Calculated properties

We ran r²SCAN+SOC on Ge4Sn3C in Pm and found that its computed band gap is 0.00 eV. When Pt3Pd in I4/mmm (biaxially strained by -1.5% in the (001) plane) is calculated with AM05, the computed band gap is 0.00 eV. When Ba2PbF6 in Immm (+1.6% biaxial strain in the (010) plane) is calculated with optB88-vdW, the computed band gap is 4.82 eV. We ran evGW@r²SCAN on MgCN2 in R-3m (biaxially strained by +1% in the (0001) plane) and found that its computed band gap is 7.05 eV. When MgTiRhAl in F-43m (at the lattice parameters of MgTiRhGa) is calculated with PBEsol, the computed band gap is 0.78 eV. We ran r2SCAN on Nb3C2 in R3m (on the lattice of Zr3C2) and found that its computed band gap is 0.00 eV. When Li3NbO4 in I4/mmm (6 GPa) is calculated with GW (G0W0@PBEsol), the computed band gap is 2.80 eV. When Sc2In2AlN5 in R3m is calculated with DD-r²SCANH, the computed band gap is 3.12 eV. We ran PBEsol on ordered Mg0.25Cd0.75O in P-43m and found that its computed band gap is 0.41 eV. We ran HSE06 on ordered In0.8Al0.2Sb in I-4m2 and found that its computed band gap is 0.64 eV. When HfSi in Cmcm is calculated with vdW-DF3-opt2, the computed band gap is 0.00 eV. We ran PBEsol on β-TeO3 (biaxially strained by -1.2% in the (0001) plane) (remark: doubtful: two programs disagree under PBEsol) and found that its computed band gap is 1.18 eV. Experiment gives unstrained TeO3 (VF3-type rhombohedral (phase I, beta-TeO3), R-3c) a band gap of 3.25 eV (powder).